According to DFT-r2SCAN, N4 Sr3 W1 [Pmn21, orthorhombic] has a volume per atom of 19 A^3/atom.
At the r2SCAN+rVV10 level, 8H-ZnS [P63mc] shows a volume per atom of 19 A^3/atom. When it is measured, the volume is 19.71 Å³/atom (8-layer polytype, diffraction).
At the DFT-r2SCAN level, As1 Be1 P1 Si1 [Cc, monoclinic] shows a volume per atom of 18 A^3/atom.
At the DFT-r2SCAN level, Er4OsBr4 [C2/c] shows a volume per atom of 28 A^3/atom.
At the DFT-r2SCAN level, As4 Be1 Ge2 Zn1 [I-4, tetragonal] shows a volume per atom of 21 A^3/atom.
According to r2SCAN+U, calcium metavanadate (CaV2O6) [C2/m, monoclinic] has a volume per atom of 14 A^3/atom.
According to r2SCAN+U, Li3 O10 Ti2 V3 [P-1, triclinic] has a volume per atom of 10 A^3/atom.
According to DFT-r2SCAN, Fe1 Lu8 O32 Y7 [Cm, monoclinic] has a volume per atom of 12 A^3/atom.
According to DFT-r2SCAN, C1 Hf3 N2 [Immm, orthorhombic] has a volume per atom of 12 A^3/atom.
At the r2SCAN+rVV10 level, O14 P2 Sr2 Te2 Zn3 [P21/c, monoclinic] shows a volume per atom of 13 A^3/atom.
According to DFT-r2SCAN, Ni1 Os1 Sb4 [P21/c, monoclinic] has a volume per atom of 22 A^3/atom.
At the DFT-r2SCAN level, Al32 C32 O1 Zr8 [P3m1, trigonal] (spin polarisation off) shows a volume per atom of 12 A^3/atom.